Calculated properties

When HgZnSeTe [I212121] (at 8 GPa) is calculated with PET-OMAD-S (machine-learned potential), the volume is 24.9 Å³ per atom.
When YCuS2 [Cm] is calculated with HSE12, the volume is 20.6 Å³ per atom. Experiment gives YCuS2 (Pnma) a volume of 21.06 Å³/atom (diffraction).
When PdPtTi6 [Pm-3, #200] is calculated with r2SCAN, the volume is 15.9 Å³ per atom.
When Co3IrNb4 [I4/mmm, #139] (-3% uniaxial strain parallel to [110]) is calculated with LDA, the volume is 13.9 Å³ per atom.
When SnPbSeTe [C2] is calculated with PET-OMat-S (machine-learned potential), the volume is 32.3 Å³ per atom.
We ran OFR2 on NbTi2SiC4 [P3m1] and found that its volume is 12.7 Å³ per atom.
We ran EAM (force field) on AgAl3Ti2 [Cmmm, #65] (under biaxial strain of -1.5% in the (010) plane) (remark: doubtful: it relaxed to a cell whose proportions differ from the given one's by over 8%) and found that its volume is 17.3 Å³ per atom.
We ran MACE-MPA-0 (machine-learned potential) on BBiS4Sr [C2/m, #12] (under biaxial strain of +1.2% in the (100) plane) and found that its volume is 24.4 Å³ per atom.
When AcNaPb2SSe3 [Immm, #71] is calculated with PBEsol, the volume is 28.0 Å³ per atom.
We ran r2SCAN on Hg2SeTe2Zn [Imm2, #44] and found that its volume is 31.0 Å³ per atom.
We ran LDA on CdGeN2 [R-3m, #166] and found that its volume is 15.6 Å³ per atom.
We ran SevenNet-l3i5 (machine-learned potential) on MoPt2-type CrNi2 and found that its volume is 11.0 Å³ per atom.
When Ge2HfZr [R-3m, #166] is calculated with BEEF-vdW, the volume is 20.4 Å³ per atom.
We ran HSE06 on CuP2Pd [P-3m1, #164] and found that its volume is 15.0 Å³ per atom.
When In2TaTi3 [P-3m1, #164] is calculated with r2SCAN+SOC, the volume is 18.2 Å³ per atom.
We ran BEEF-vdW on AgO [P42/mmc, #131] and found that its volume is 15.5 Å³ per atom. When AgO (C2/c) is measured, the volume is 13.33 Å³/atom (diffraction).
We ran BEEF-vdW on CuLa2 [Pnnm, #58] and found that its volume is 32.5 Å³ per atom.
When NbO4Ti [Cmmm, #65] is calculated with MACE-MPA-0 (machine-learned potential), the volume is 11.5 Å³ per atom.
We ran PET-OMat-S+D3(BJ) (machine-learned potential) on BiO5V [C2/c, #15] (under biaxial strain of +1.5% in the (001) plane) and found that its volume is 16.2 Å³ per atom.
We ran r2SCAN on C4MoTaTi2 [P2/m, #10] and found that its volume is 10.4 Å³ per atom.
When MnO4W [Cmmm, #65] is calculated with r2SCAN, the volume is 11.2 Å³ per atom. When MnO4W (P2/c) is measured, the volume is 11.58 Å³/atom (diffraction).
We ran HSE06 on Ca2Pd4SiGeBi2 [Amm2] and found that its volume is 21.5 Å³ per atom.
We ran mBEEF on columbite O2Ti (-1.2% uniaxial strain parallel to [010]) and found that its volume is 10.2 Å³ per atom. Experimentally, unstrained O2Ti (P42/mnm) has a volume of 10.40 Å³/atom (diffraction).
We ran r2SCAN+D3(BJ) on Cs2ThBr5I [I4mm] and found that its volume is 40.6 Å³ per atom.
When In3AlGa3SbAs6 [Cm] is calculated with SevenNet-l3i5 (machine-learned potential), the volume is 27.0 Å³ per atom.
When Ag2PbSe4Zn [I-4, #82] is calculated with PBEsol, the volume is 26.4 Å³ per atom.
When BaMgTe2 [Cmcm, #63] is calculated with SOGGA, the volume is 35.1 Å³ per atom.
We ran rSCAN on Cu4LiY [F-43m, #216] and found that its volume is 14.9 Å³ per atom.
We ran optB88-vdW on Ga2PtRh3 [P2/m, #10] and found that its volume is 14.5 Å³ per atom.
When Sc2Ag3 [I4/mmm] is calculated with LDA, the volume is 17.7 Å³ per atom.
When AuBiS2 [R-3m, #166] (under biaxial strain of -1.5% in the (0001) plane) is calculated with N12, the volume is 27.7 Å³ per atom.
We ran r2SCAN on Cd3F8Mg [Immm, #71] and found that its volume is 14.1 Å³ per atom.